Crystal & Space group & Case & Functional & Remark & Result & lab value \\
\hline
ordered WSe$_{0.25}$Te$_{1.75}$ & Pm, #6 & (001)-plane biaxial strain: +1.5% & PBE+D3(BJ) & - & cell length a 6.291 Å; lattice constant b 3.513 Å; cell parameter along the c axis 13.28 Å; density 9.666 g/cc; average nearest-neighbor distance 2.729 Å; shortest Se–neighbor distance in the first coordination shell 2.648 Å & - \\
silver orthovanadate & P$\bar{1}$, #2 & (001)-plane biaxial strain: +2% & GGA-PBEsol & doubtful: it relaxed to a cell whose proportions differ from the given one's by over 8% & volume 14.3 Å³ per atom & unstrained Ag3VO4 (C2/c): volume 14.55 Å³/atom (153 K, diffraction) \\
hexagonal Na3Sb & P63/mmc & +0.75% biaxial strain in the (0001) plane & GGA-PBEsol & - & lattice strain perpendicular to the (0001) planes -0.136 % & - \\
ordered Sc$_{0.4}$In$_{0.2}$Al$_{0.4}$N & Immm, #71 & - & r²SCAN & - & electron effective mass 0.70 m₀ & - \\
CoNi$_4$Si$_{10}$ & Immm, #71 & - & PET-OMat-S (machine-learned potential) & - & polycrystalline shear modulus in the Voigt-Reuss-Hill approximation 44.99 GPa; Young's modulus E in the Hill approximation 122.2 GPa & - \\
AgAu$_2$Sn & R3m, #160 & lattice parameters set to AgCu$_2$Sn values & GGA-PBEsol & - & average nearest-neighbor distance 2.693 Å; mean radius of the first coordination shell around the gold site 2.872 Å & - \\
LuNi$_5$ & P6/mmm, #191 & - & MACE-MPA-0 (machine-learned potential) & - & volume 13.3 Å³ per atom & volume 13.39 Å³/atom (diffraction) \\
Al3PAs2 & C222 & - & LDA & - & electron effective mass 0.30 m₀ & - \\
Ge$_5$Si$_7$ & Cm, #8 & +1% (001) biaxial strain, out-of-plane dimension fixed & GGA-PBEsol & - & average nearest-neighbor distance 2.392 Å; shortest Ge–neighbor distance in the first coordination shell 2.408 Å; longest Ge bond length in the first coordination shell 2.482 Å & - \\
B$_4$InTa & Pmmm, #47 & - & GGA-PBEsol & - & volume 10.1 Å³ per atom & - \\
Hf$_3$O$_8$Sn & Amm2, #38 & lattice parameters set to Hf$_3$TiO$_8$ values & GGA-PBEsol & - & electron effective mass 0.53 m₀ & - \\
ordered GeSe$_{0.5}$Te$_{0.5}$ & P4/mmm, #123 & - & MACE-MPA-0 (machine-learned potential) & - & volume 24.9 Å³ per atom & - \\
2H-WS2 & P63/mmc & - & r2SCAN+rVV10 & - & electron effective mass 0.54 m₀ & - \\
GeSi6C7 & R3m & +1% uniaxial strain along [11-20] & GFN1-xTB (tight binding) & - & directionally averaged hole effective mass (harmonic mean) 0.924 m₀ & - \\
ordered Cs$_{0.75}$Rb$_{0.25}$ & Fm$\bar{3}$m, #225 & (111)-plane biaxial strain: -2% & PW91 & - & volume 78.8 Å³ per atom & - \\
rock-salt titanium carbide & Fm$\bar{3}$m, #225 & - & r²SCAN & - & K$_0$ 263 GPa & bulk modulus 240 GPa \\